| formula | symmetry | system | functional | remark | result | measured |
|---|---|---|---|---|---|---|
| Ir2RhSn4 | P1, triclinic | - | BEEF-vdW | doubtful: it includes the strain energy of another functional's geometry | Rh3Sn4–Ir3Sn4 mixing energy (C2/m endmembers as reference) -1.700 meV per atom | - |
| high-temperature hexagonal BaAl2O4 | - | P replacing O (5-fold site), site fraction 1/24 | AM05 | - | net spin magnetic moment per cell 1.001 μB; maximum site-projected spin moment 0.317 μB | - |
| ScTiIr | P-62m, hexagonal | (10-10) surface plane, 9.4-Å-thick slab | PBEsol | - | E_vac − E_F 3.46 eV | - |
| Sc4N2Se3 | C2/m, monoclinic | O replacing N, site fraction 1/6 | SevenNet-0 (machine-learned potential) | - | substitutional energy -3.30 eV | - |
| LiBeN | P2_1/c, monoclinic | (001) surface plane, 11.8-Å-thick slab | HSE06 | - | E_surf 2.66 J/m² | - |
| VSi2O6 | C2/c | (001) surface, 7.5 Å film | HSE06 | doubtful: the run may have ended in a false, metastable or unconverged electronic or spin state | calculated band gap 0.00 eV | - |
| SrLaAgSTe2 | Cmcm, orthorhombic | (010) surface plane, 7.2-Å-thick slab | HISS | - | EA 2.66 eV | - |
| Co4Ni3Cu3 | P3m1 | - | PBEsol | - | E_form 0.05 eV/atom | - |
| TlGaSe2 | I4/mcm, tetragonal | (100) surface plane, 11.9-Å-thick slab | LDA | doubtful: it includes the strain energy of another functional's geometry | E_surf 0.27 J/m² | - |
| HfAg3S4 | P-43m, cubic | Sc replacing Hf, site fraction 1/4 | HSE06 | - | substitutional energy 1.46 eV | - |
| AgIn3P2Te2 | P-4m2 | - | r2SCAN+rVV10 | - | E_form -0.31 eV/atom | - |
| RbNaHgF6 | P312, trigonal | (11-20) surface plane, 8.8-Å-thick slab | HSE06 | - | calculated minimum direct band gap 0.259 eV | - |
| AlSb | - | Cr replacing Al, site fraction 1/16 | HSE06 | - | net spin magnetic moment per cell 3 μB; maximum site-projected spin moment 3.669 μB | - |
| Ba2CoZnN | P4/mmm | Ga substituting for Co, 1 in 6 | PET-OMat-S (machine-learned potential) | - | substitutional energy 0.22 eV | - |
| Ti5Ge3 | P6_3/mcm, hexagonal | Au replacing Ti (15-fold site), site fraction 1/20 | HSE06 | - | substitutional energy 1.58 eV | - |
| ZrS2I2 | C2/m, monoclinic | sheet, 2L | HSE06+D3 | - | energy of cleavage 0.14 J/m² | - |
| BiInO3 | Pnma, orthorhombic | - | r2SCAN | - | density 8.952 g/cm³; mean distance to the closest neighbouring atom 2.187 angstrom; unit cell dimension a 6.046 angstrom; unit-cell edge length b 8.133 angstrom; cell length c 5.610 angstrom; average distance between Bi and its 8 nearest neighbours 2.598 angstrom | a = 5.955, b = 8.386, c = 5.602 Å (diffraction, on the paper's own axes) |
| SnSi3C | C2/m, monoclinic | neutral Si monovacancy (next to 1 C), 30 atoms per supercell | vdW-DF3-opt2 | - | near-Fermi-level density of states (DOS, window half-width ≈ 0.4 eV) 0.292 states/eV per atom | - |
| In7P3As3Sb | Imm2, orthorhombic | neutral Sb-on-P antisite (site 2 of 3), 28-atom host supercell, chemical potentials taken from the elemental phases | PET-OMAD-S (machine-learned potential) | - | ΔE_f 0.42 eV | - |
| Hf5VRu4 | P4/mmm, tetragonal | (101) surface plane, 12.6-Å-thick slab | HSE06 | not the ground state; doubtful | near-Fermi-level density of states (DOS, window half-width ≈ 0.2 eV) 0.370 states/eV per atom | - |
| Pt2Pd3 | I4/mmm | Li substituting for Pd (next to 8 Pd and 4 Pt), 1 in 15 | r2SCAN | - | near-Fermi-level density of states (DOS, window half-width ≈ 0.4 eV) 1.439 states/eV per atom | - |
| ZrPtS2Se2 | P-3m1, trigonal | Bi replacing Se, site fraction 1/8 | OFR2 | doubtful: it includes the strain energy of another functional's geometry | substitutional energy 1.04 eV | - |
| MgPt3 | Pm-3m | (111) surface, 6.8 Å film | PBEsol | - | E_vac − E_F 5.02 eV | - |
| Co3PdNi2 | P4/mmm, tetragonal | - | r2SCAN | - | unit cell dimension a 2.512 angstrom; cell length c 10.94 angstrom; density 9.630 g/cm³; mean distance to the closest neighbouring atom 2.496 angstrom; minimum nearest-neighbour distance 2.492 angstrom | - |